DFT results

AlLuCO (R-3m) was studied in RS-DDH, where its calculated min. direct gap equals 2.295 eV.
Bi3GaHf2 (P-4m2) ((001)-plane biaxial strain: -1.5%) was studied in hybrid DFT (HSE06), where its mean atomic volume equals 23 Å3/atom.
In5Sb3Te3 (Pmm2) was studied in GAM, where its mean atomic volume equals 40 Å3/atom.
SiSSe (Ima2) was studied in SCAN+rVV10 (remark: doubtful: it relaxed to a cell whose proportions differ from the given one's by over 8%), where its calculated min. direct gap equals 2.808 eV.
Within DFT (PBEsol), CaLa2Cu (P4/mmm) is found to have a N(E) within ~0.2 eV of EF of 1.300 states/eV per atom, a Hill shear modulus of 14.76 GPa, an E_VRH of 38.21 GPa, a C11 of 58.48 GPa, a C12 of 25.73 GPa and a C13 of 20.43 GPa.
Within DFT (PBEsol), HfZr3W4N4 (I4mm) is found to have a heat of formation of -1.2 eV per atom.
Within LC-ωPBE, Al3PSb2 (P3m1) (under uniaxial strain of +1.6% in the [0001] direction, other dimensions fixed) is found to have a calculated min. direct gap of 5.406 eV.
titanium tritelluride (P2_1/m) (at 4 GPa) was studied in HSE06+D3(BJ), where its calculated bandgap energy equals 0.0 eV.
In the lab, S (native sulfur, Fddd) shows a band gap of 2.6 eV (approximate). Within rSCAN, S (C2221) is found to have a calculated bandgap energy of 2.0 eV.
Ag2MgBaSi (I-4m2) (same cell size and shape as BaMgAg2Al) was studied in N12, where its calculated bandgap energy equals 0.0 eV.
SnCd4Se5 (I4/mmm) was studied in TM, where its calculated bandgap energy equals 0.0 eV.
Ag5Sr (P6/mmm) (same cell size and shape as SrMg5) was studied in AM05, where its N(E) within ~0.2 eV of EF equals 0.411 states/eV per atom.
Cd4Te3Se (Amm2) was studied in DFT (r2SCAN) (remark: without LO-TO splitting), where its highest Γ-point phonon frequency equals 171 cm^-1.
In2ScYN4 (R-3m) was studied in DFT (PBEsol), where its hole effective mass (harmonic mean over directions) equals 0.608 m_0, its Hill shear modulus equals 96.67 GPa, its E_VRH equals 246.7 GPa, its C11 equals 352.1 GPa and its C12 equals 113.9 GPa.
Ti2ZrGeO8 (I-4) was studied in PBEsol0, where its calculated bandgap energy equals 5.0 eV.
Within hybrid DFT (HSE06), Ga2CdTi (P4/mmm) is found to have a mean atomic volume of 17 Å3/atom.
Within r2SCAN+D4+SOC, φ-In2Ag ((110)-plane biaxial strain: -1.5%) is found to have a N(E) within ~0.2 eV of EF of 0.372 states/eV per atom, a strain-induced change in total energy of 0.854 meV/atom and an average in-plane stress (tensile positive) of -0.564 GPa.
Within r2SCAN+rVV10, VInSbF6 (P3) (-1% biaxial strain in the (0001) plane) is found to have a relative change in the (0001) interplanar spacing of 2.718 %.
Au2Ni4MnMgN2 (I4/mmm) ((100)-plane biaxial strain: -1%) was studied in DFT (LDA) (remark: not the ground state), where its magnetic moment equals 0.4 Bohr magnetons per atom.
Within hybrid DFT (HSE06), NaLa2CsTe4 (P2/m) is found to have a heat of formation of -1.6 eV per atom.
As measured, unstrained MgAl2O4 (Fd-3m) has a volume of 9.87 Å³/atom (diffraction). CaTi2O4-type magnesium aluminate (under uniaxial strain of +1.5% in the [100] direction) was studied in DFT (r2SCAN), where its mean atomic volume equals 9 Å3/atom.
Within DFT (PBEsol), PbSi4C (Imm2) (-3.6% uniaxial strain along [010], other dimensions held) (remark: doubtful) is found to have a strain-induced change in total energy of 13.52 meV/atom.
MnNiO2 (Cmmm) (at 8 GPa) was studied in MN15-L (remark: doubtful), where its N(E) within ~0.2 eV of EF equals 0.390 states/eV per atom, its spin polarization near the Fermi level equals 100 % and its maximum atom-resolved spin moment equals 4.563 μ_B.
ZnMg3O4 (C2/m) ((100)-plane biaxial strain: -1.5%) was studied in PET-OMAD-S (machine-learned potential), where its strain-induced change in total energy equals 5.398 meV/atom and its average in-plane stress (tensile positive) equals -6.174 GPa.